Q: What does PET-MAD-S 1.6 (machine-learned potential) give for Sr$_2$HfTiO$_6$ (#123)?
A: The V/N is 12.9 Å3/atom.

Q: What does SevenNet-0 (machine-learned potential) give for In$_3$AsSb$_2$ (#156) (+1.5% biaxial strain in the (0001) plane)?
A: The V/N is 34.7 Å3/atom.

Task: estimate the GGA-PBEsol result for Zn4S3O (P3m1).
Answer: V/N 17.2 Å3/atom

Task: estimate the revPBE result for Cd4HgTe5 (R3m) (-0.8% biaxial strain in the (0001) plane).
Answer: V/N 37.8 Å3/atom

Q: What does GGA-PBE give for Al$_2$TaNbN$_4$O$_2$ (#1)?
A: The V/N is 16.6 Å3/atom.

Q: What does GGA-PBEsol give for wurtzite ZnS (#186)?
A: The V/N is 19.2 Å3/atom.
When it is measured, the volume is 19.81 Å³/atom (diffraction).

Task: estimate the GGA-PBE result for SnPb$_4$C$_3$Ge$_2$ (#156).
Answer: V/N 23.5 Å3/atom

Q: What does PET-MAD-S 1.6 (machine-learned potential) give for VMoZn$_6$ (#123) (+0.8% biaxial strain in the (100) plane)?
A: The V/N is 13.8 Å3/atom.

Q: What does PET-OMat-S (machine-learned potential) give for MoO$_2$ (#225)?
A: The V/N is 10.4 Å3/atom.
When MoO2 (P21/c) is measured, the volume is 10.83 Å³/atom (diffraction).

Q: What does PET-MAD-S 1.6 (machine-learned potential) give for Al$_8$P$_2$As$_3$Sb$_3$ (#156) (-1.2% uniaxial strain along [0001])?
A: The V/N is 24.5 Å3/atom.

Q: What does PET-OMat-S (machine-learned potential) give for Pt$_2$Ni$_2$GeSi$_3$ (#6) (+2.4% uniaxial strain along [001])?
A: The V/N is 14.2 Å3/atom.

Q: What does GGA-PBE give for H-LaBO$_3$?
A: The V/N is 13.1 Å3/atom.
As measured, it has a volume of 12.86 Å³/atom (diffraction).

Q: What does r²SCAN give for NbTiAl10 (R-3)?
A: The V/N is 16.0 Å3/atom.

Task: estimate the GGA-PBE result for Ga$_2$Al$_2$N$_3$As (#8) (+1.5% uniaxial strain along [001]).
Answer: V/N 13.9 Å3/atom

Task: estimate the GFN1-xTB (tight binding) result for BC8 Sn.
Answer: V/N 30.0 Å3/atom
Measurements on Sn (I41/amd) find a volume of 27.06 Å³/atom (298 K, diffraction).

Task: estimate the r²SCAN+D4 result for LaAlO$_3$ (#74) (+2.4% biaxial strain in the (001) plane).
Answer: V/N 11.2 Å3/atom
As measured, unstrained LaAlO3 (Pm-3m) has a volume of 11.11 Å³/atom (diffraction).